Calculated properties

- Ga₂GeSiO₇ (Cm): PBEsol0 calculated band gap 5.0 eV
- RuPbO₄ (Cmmm), at 12 gigapascals: TPSS net moment 0.0 μB/atom
- HfTa2Fe (P4/mmm): DFT-LDA net moment 0.1 μB/atom
- BiIn3O6 (R3), +1.2% biaxial strain in the (11-20) plane: PW91 mean electron mass 0.98 m_e
- NiCoSi₄ (P4/mmm), under biaxial strain of +2% in the (001) plane, other dimensions fixed: PET-MAD-S 1.6 (machine-learned potential) (remark: without LO-TO splitting) top optical phonon 401 cm-1
- Li2BiNbO6 (R3): GGA-PBE lowest optical phonon at the zone centre (negative if imaginary) 143.9 cm⁻¹
- Al2ScInN4 (P2/m), +0.8% uniaxial strain along [001]: SCAN (remark: doubtful) hole mass (harmonic mean over directions) 0.571 m_e
- MAX-phase GaMo₂C, under biaxial strain of +1.5% in the (0001) plane, other dimensions fixed: PET-OMat-S (machine-learned potential) energy relative to the unstrained cell 6.820 meV/atom, mean in-plane stress, positive in tension 5.292 GPa
- NbZrO₄ (P2₁/m), keeping the ZrTiO₄ lattice: GGA-PBE (remark: doubtful) density of states within about 0.4 eV of the Fermi level 0.522 states/eV per atom
- Cd₂SSe (Cm): GGA-PBE energy of formation -0.6 eV/atom
- SrGa2TiO6 (R32): LAK volume 11 Å³/atom
- fluorite-type strontium chloride: MACE-MPA-0 (machine-learned potential) volume 29 Å³/atom; vs lab value: volume = 28.30 Å³/atom (diffraction)
- InScAsCl (R3m), on the lattice of InGaAsCl: rev-vdW-DF2 calculated band gap 0.5 eV
- WHfO₅ (Pmma): WC (remark: without LO-TO splitting) top optical phonon 962 cm-1
- InMgSe₂I (P2/m): B3LYP calculated band gap 1.7 eV
- GaIn₂Sb₃ (P3m1): SCAN calculated band gap 0.0 eV